Computed values

tetragonal Hf3 Pd2 Ti1 in P4mm, No. 99, under biaxial strain of -1.6% in the (001) plane by TM -> volume 18.1 Å3/atom
rhombohedral Cd1 O6 Si1 Zn3 in R3m, No. 160 by SevenNet-0+D3(BJ) (machine-learned potential) -> volume 11.5 Å3/atom
cubic Hf1 Rh2 Zn1 in Fm3̄m, No. 225 by DFT (LDA) -> volume 14.5 Å3/atom
cubic Ba3 Ca1 in Fm3̄m, No. 225 by rMS-RPBEl -> volume 61.7 Å3/atom
monoclinic As3 B5 In2 N4 in Cm, No. 8 by DFT-r2SCAN -> volume 13.2 Å3/atom
tetragonal Ag2 Au1 Ba1 Zn1 in I4mm, No. 107 by r²SCAN+rVV10 -> volume 23.1 Å3/atom
cubic Hf1 Mn4 Ti1 in F4̄3m, No. 216 by mBEEF (remark: doubtful) -> volume 13.2 Å3/atom
Fe5Co3 in R32 by PET-OMat-S (machine-learned potential) -> volume 11.6 Å3/atom
tetragonal Ce4 Ge3 Mn4 Si1 in I4mm, No. 107 by HSEsol -> volume 18.3 Å3/atom
tetragonal Ag1 Ir2 Mg3 in P4/mmm, No. 123 by r²SCAN-L -> volume 15.9 Å3/atom
AlB3P2Sb2 in Cmm2, at 3 GPa by DFT (LDA) -> volume 16.0 Å3/atom
tetragonal Au1 In1 Sc2 in P4/mmm, No. 123 by PET-MAD-S 1.6 (machine-learned potential) -> volume 20.9 Å3/atom
tetragonal Cd1 Cu2 Ge1 Te4 in I4̄2m, No. 121, at 1 gigapascals by r²SCAN+rVV10 -> volume 27.7 Å3/atom
hexagonal Ni1 O3 Sr1 in P6₃mc, No. 186 by TPSS -> volume 12.2 Å3/atom
scheelite-type BaWO₄ by PET-OMAD-S (machine-learned potential) -> volume 16.5 Å3/atom
trigonal Ac1 Hg1 I1 O6 in P312, No. 149, under biaxial strain of -1.5% in the (0001) plane by DFT-PBEsol -> volume 15.4 Å3/atom
trigonal Cd1 Cl6 K1 Sb1 in P312, No. 149 by PBEsol+D3(BJ) -> volume 28.2 Å3/atom
hexagonal I1 Na1 O3 in P6₃, No. 173 by PET-OMat-S (machine-learned potential) -> volume 17.7 Å3/atom; vs measured: I1 Na1 O3 (Pna21): volume = 14.94 Å³/atom (diffraction)
ScIn2N3 in Imm2 by PET-OMAD-S (machine-learned potential) -> volume 15.1 Å3/atom
orthorhombic Ag1 Cu1 In2 in Amm2, No. 38 by r²SCAN+SOC -> volume 19.2 Å3/atom
YHOSe in P21/m by DFT-r2SCAN -> volume 16.8 Å3/atom
cubic Nb1 V4 Zr1 in F4̄3m, No. 216, -1% axial strain in the [111] direction by PET-OMAD-S (machine-learned potential) -> volume 15.3 Å3/atom
tetragonal As5 Ga1 In4 in I4̄, No. 82 by PET-OMat-S (machine-learned potential) -> volume 28.4 Å3/atom
tetragonal Cd3 Se4 Sn1 in I4̄2m, No. 121 by DFT (LDA) -> volume 29.6 Å3/atom
rhombohedral C5 Ge2 Si3 in R3m, No. 160 by GFN1-xTB (tight binding) (remark: doubtful: it relaxed to a cell whose proportions differ from the given one's by over 8%) -> volume 12.1 Å3/atom
orthorhombic Mg2 Si1 Zn1 in Amm2, No. 38 by PET-OMat-S (machine-learned potential) -> volume 19.1 Å3/atom
tetragonal Ge1 Nb1 Sc1 in P4/nmm, No. 129 by r²SCAN+rVV10 -> volume 18.8 Å3/atom
rhombohedral In5 N1 P4 in R3m, No. 160 by GFN1-xTB (tight binding) -> volume 24.8 Å3/atom
trigonal Mo2 S7 Se1 W2 in P3m1, No. 156, under biaxial strain of -0.75% in the (0001) plane by rVV10 -> volume 18.7 Å3/atom
monoclinic O4 Sb2 Sr1 in C2/m, No. 12 by rVV10 -> volume 18.4 Å3/atom
rhombohedral Ge1 Mg3 N3 in R3̄, No. 148 by DFT-r2SCAN -> volume 13.3 Å3/atom
orthorhombic Ba1 S3 Sr2 in Immm, No. 71 by HSEsol -> volume 28.4 Å3/atom